Calculated properties

We ran DFT (PBE) on Ti2CSi in Pmm2 (remark: doubtful: it includes the strain energy of another functional's geometry) and found that its ΔEf is -0.33 eV atom⁻¹.
When VSnS4 in P3m1 (non-spin-polarized) is calculated with PBE+D3(BJ), the atomic volume is 19.6 Å3/atom.
When MnAl3 in Pm-3m is calculated with DFT (r2SCAN), the density of states N(E) averaged over approximately EF ± 0.2 eV is 0.460 states/eV per atom, the Fermi-surface average of vF is 6.756 10⁵ m/s, the near-EF spin polarization is -8.48 % and the highest spin moment of any atom is 3.291 μB.
When SRO (SrRuO3) in Cmcm is calculated with DFT (PBE), the atomic volume is 12.4 Å3/atom. When SrRuO3 (Pnma) is measured, the volume is 12.08 Å³/atom (diffraction).
When orthorhombic iridium monosilicide is calculated with MACE-MPA-0 (machine-learned potential), the ΔEf is -0.71 eV atom⁻¹. Experiment gives it a formation enthalpy of -134 kJ/mol, or -0.694 eV/atom (298 K).
We ran DFT (PBEsol) on LiNbS3 in R3c and found that its computed min. direct gap is 0.667 eV.
We ran HSE06@PBE on Sr2BiNbO6 in I4/m (external pressure of 5 GPa) and found that its computed min. direct gap is 3.348 eV.
When Y6GaAlN8 in C2/m is calculated with DFT (PBEsol), the atomic volume is 12.9 Å3/atom.
When ScCu2GaO4 in P-3m1 is calculated with GW (G0W0 from PBE), the computed band gap Eg is 2.20 eV.
We ran PET-MAD-S 1.6 (machine-learned potential) on dolomite-type MgCdC2O6 in R-3 ((0001) in-plane biaxial strain of -0.5%) and found that its E_strain is 0.367 meV atom⁻¹ and its avg. in-plane stress (+ = tension) is -1.159 GPa.
We ran DFT (PBE) on TiAl2 in Cmmm ((001) in-plane biaxial strain of -3.6%) and found that its density of states N(E) averaged over approximately EF ± 0.2 eV is 0.409 states/eV per atom, its E_strain is 30.08 meV atom⁻¹ and its avg. in-plane stress (+ = tension) is -8.944 GPa.
When CuPt-ordered GaAlAs2 in R3m (-2.25% uniaxial strain along [0001], other dimensions held) is calculated with HSE03, the computed band gap Eg is 1.58 eV.
When Hf3ZrSe5Te3 in Pm is calculated with PET-MAD-S 1.6+D3(BJ) (machine-learned potential), the ΔEf is -1.35 eV atom⁻¹.
We ran PBE+D3(BJ) on AlBN2 in P-6m2 (at 4.5 GPa) and found that its lowest Γ-point phonon frequency excluding acoustic modes (imaginary reported as negative) is -190.4 cm⁻¹.
When Li4Br3Cl in Pm-3m (shear strain of +2.25% between the [001] and [110] directions) is calculated with DFT (r2SCAN), the average electron effective mass is 0.39 m₀.
We ran GLLB-SC on Hf2ZrTiO8 in P-42m and found that its computed band gap Eg is 5.78 eV.
When HfSi5N8 in I-4 is calculated with PET-OMat-S+D3(BJ) (machine-learned potential), the C11 is 202.0 GPa, the C12 is 335.6 GPa, the C13 is 182.0 GPa, the C33 is 255.6 GPa and the C44 is 118.1 GPa.
We ran r²SCAN0 on nickel thiophosphate (NiPS3) in C2/m ((001) in-plane biaxial strain of -0.75%) and found that its computed band gap Eg is 4.09 eV. Measurements on unstrained NiPS3 (monoclinic, C2/m) find an optical gap of 1.6 eV.
We ran DFT (PBE) on tantalum(V) oxide (Ta2O5) in Cmmm (+1% [010] uniaxial strain) and found that its E_strain is 1.028 meV atom⁻¹ and its uniaxial stress (tension positive) is 2.485 GPa.
When B3NP2 in P3m1 (-0.75% [11-20] uniaxial strain) is calculated with DFT (PBE), the average transverse strain is 0.167 %.
When Hf3Zr3N4O6 in Cm is calculated with TPSS, the average electron effective mass is 1.06 m₀.
When RhCoPtAl3 in P4mm is calculated with PET-OMat-S (machine-learned potential), the lowest Γ-point phonon frequency excluding acoustic modes (imaginary reported as negative) is 90.32 cm⁻¹.
We ran PET-OMAD-S (machine-learned potential) on RuNiGaAl in P4mm ((001) in-plane biaxial strain of -1%) and found that its atomic volume is 12.4 Å3/atom.
We ran MACE-MPA-0 (machine-learned potential) on SnSrTi2O6 in P4mm (remark: doubtful: it relaxed to a cell whose proportions differ from the given one's by over 8%) and found that its atomic volume is 13.6 Å3/atom.